| compound | symmetry | case | theory | remark | result | measured |
|---|---|---|---|---|---|---|
| orthorhombic dicobalt silicide | - | - | r²SCAN | - | density 7.74 g/cm3; decomposition energy ΔEd (compound minus competing phases) 4 meV atom⁻¹; cohesive energy 5.02 eV per atom; density of states at the Fermi level 0.47 per eV per atom | density = 7.28 g/cm³ (C37) |
| Ge₂AsTe₆ | C2/c | (13-1) slab | r²SCAN+rVV10 | - | specific surface energy 0.30 J/m^2 | - |
| Ga₂SnTe | I-42d | - | r²SCAN | - | density 5.35 g/cm3; decomposition energy ΔEd (compound minus competing phases) 36 meV atom⁻¹; cohesive energy 2.99 eV per atom | - |
| Sc2GeTe4 | R-3m | - | r²SCANh | - | net magnetic moment μ 0.00 μB/atom | - |
| LuGe₂ | Cmcm | - | r²SCAN | - | current spin polarisation (positive for majority spin) 0.00 %; lowest plasma frequency ωp along any direction 3.91 eV; highest Drude plasma frequency along any direction 6.92 eV; ρλ figure of merit 13.3 10⁻¹⁶ Ω m²; minimum ρλ over the transport axes 9.6 10⁻¹⁶ Ω m²; ρ0λ along the worst transport axis 23.6 10⁻¹⁶ Ω m² | - |
| Mg4CdSe5 | I-4 | - | HSE | - | calculated minimum vertical gap between the valence and conduction bands 3.20 eV | - |
| LaNiSi2 | Cmcm | - | GGA-PBEsol | - | density 6.02 g/cm3; decomposition energy ΔEd (compound minus competing phases) -29 meV atom⁻¹; density of states at the Fermi level 0.46 per eV per atom | - |
| Fe₃Co₇ | C2/m | (510) slab | r²SCAN | - | specific surface energy 2.52 J/m^2 | - |
| ordered HgTe₀.₇₅S₀.₂₅ | P-4m2 | (001) slab | r²SCAN+rVV10 | - | specific surface energy 0.24 J/m^2 | - |
| Ba₃Sn₂O₇ | I4/mmm | - | Boltzmann equation in r²SCAN | - | r2SCAN coherence fraction κC/(κP + κC) at 300 K 5.46 %; r2SCAN Boltzmann-transport lattice thermal conductivity anisotropy (highest/lowest direction) at 300 K 1.87; minimum principal component of κph(300 K) from the BTE at the r²SCAN level 3.34 W/(m·K); mean relative phonon linewidth at 300 K (r2SCAN) 2.3 %; directionally averaged lattice thermal conductivity κL at 300 K from the r2SCAN phonon BTE 5.28 W/(m·K) | - |
| Y3TaO7 | C2221 | - | r²SCAN+rVV10 | - | modulus of elasticity in shear 88 GPa; Young's modulus 221 GPa | - |
| CuGa₂AsTe₂ | I-4m2 | (001) slab | r²SCAN+rVV10 | - | IP 4.68 eV | - |
| hexagonal iron germanide | - | - | r²SCAN+rVV10 | - | volume per atom 14.5 Å^3/atom | FeGe (P213): volume = 12.89 Å³/atom (diffraction) |
| AuScS₂ | R-3m | - | r²SCAN | - | heat of formation -1.40 eV per atom | - |
| antiperovskite Mn₃SnN | - | - | r²SCAN | - | volume per atom 13.7 Å^3/atom | - |
| Mn3Ni7Ge2 | I4/mmm | - | phonons alone in PBEsol, with the spins held in order, at 300 K | - | mean free path of conduction electrons at 300 K limited by lattice vibrations alone 8.9 nm; intrinsic (phonon-limited) resistivity ρ at 300 K 17.79 μΩ cm | - |
| SrCeO3 | R3c | - | r²SCAN | - | volume per atom 16.3 Å^3/atom | - |
| ZrNbSi | I4/mmm | - | GGA-PBEsol | - | net magnetic moment μ 0.00 μB/atom | - |
| KCo₂P₂ | I4/mmm | - | r²SCAN | - | volume per atom 17.4 Å^3/atom | - |
| ordered AgGa₀.₅Al₀.₅Te₂ | I-4 | (102) slab | r²SCAN+rVV10 | - | specific surface energy 0.46 J/m^2 | - |
| SmMn₄Al₈ | I4/mmm | - | r²SCAN | 4f moments left out | maximum atomic magnetic moment μ_max 2.81 Bohr magnetons; saturation magnetisation μ_0M_s 0.00 T; unsigned degree of spin polarisation at EF 0.00 %; ferromagnetic stabilization energy relative to the lowest competing magnetic order -14 meV per magnetic atom | - |
| Nd2MgSb4 | P-4m2 | - | phonons alone in r²SCAN, at 300 K | - | r2SCAN electron mean free path at 300 K 9.4 nm | - |
| orthorhombic perovskite strontium hafnate | Pnma | gap: G0W0 | r²SCAN with the gap of G0W0@r²SCAN, with independent particles | - | largest principal static electronic refractive index n(0) 1.92; oscillator energy in the single-oscillator model of refractive index dispersion 11.4 eV | - |
| Zr₃MnOs₂ | P4/mmm | gap: HSE06, wavelength: 193, period: 100, width: 30, height: 150 | Meep, on r²SCAN | - | polarization extinction ratio (PER) of the wire grid at 193 nm 20.2 dB; WGP transmission T (λ = 193 nm) 36 % | - |
| BiP₅ | P2₁/m | - | r²SCAN | - | density 4.54 g/cm3; cohesive energy 3.16 eV per atom; density of states at the Fermi level 0.03 per eV per atom | - |
| MoCr7 | R-3m | - | r²SCAN | - | density 7.16 g/cm3; decomposition energy ΔEd (compound minus competing phases) 57 meV atom⁻¹; cohesive energy 3.70 eV per atom; density of states at the Fermi level 0.15 per eV per atom | - |
| Lu₃Sb₅O₁₂ | I-43m | temperature: 300, grain: 20 | GGA-PBEsol | - | κL along the c axis at 300 K from the phonon BTE with PBEsol 1.22 W/(m·K) | - |
| Ti2P | P-62m | - | r²SCAN | - | modulus of elasticity in shear 94 GPa; Young's modulus 238 GPa | - |
| Mg₂Sn₃O₈ | P6₃mc | - | HSE | - | κph(300 K) along a from HSE06 Boltzmann transport calculations 13.70 W/(m·K); lattice thermal conductivity along the b axis at 300 K from the Boltzmann transport equation with HSE06 13.70 W/(m·K); HSE06 lattice thermal conductivity κ_lat in the c direction at 300 K from the phonon Boltzmann equation 6.67 W/(m·K); thermal-conductivity-weighted median phonon mean free path at 300 K from HSE06 BTE calculations 99.9 nm; Tr(κL)/3 of the isotope-pure crystal at 300 K from the phonon Boltzmann equation with HSE06 11.74 W/(m·K); 4-phonon scattering normalised by total scattering for heat-transporting modes at 300 K (phonon Boltzmann equation, HSE06 hybrid DFT) 2.9 % | - |
| Sr₃Mg₄Ge₄ | Immm | - | r²SCAN+rVV10 | - | volume per atom 24.0 Å^3/atom | - |
| Sc5As4Te | Immm | - | r²SCAN+rVV10 | - | intraband plasma frequency for a-axis polarisation 3.22 eV; ħω_p,b 3.51 eV; plasma energy along the c direction 2.48 eV; highest Drude plasma frequency along any direction 3.51 eV | - |
| Rb2SnAs2 | Ibam | - | r²SCAN+rVV10 | - | volume per atom 35.9 Å^3/atom | volume = 36.15 Å³/atom (diffraction) |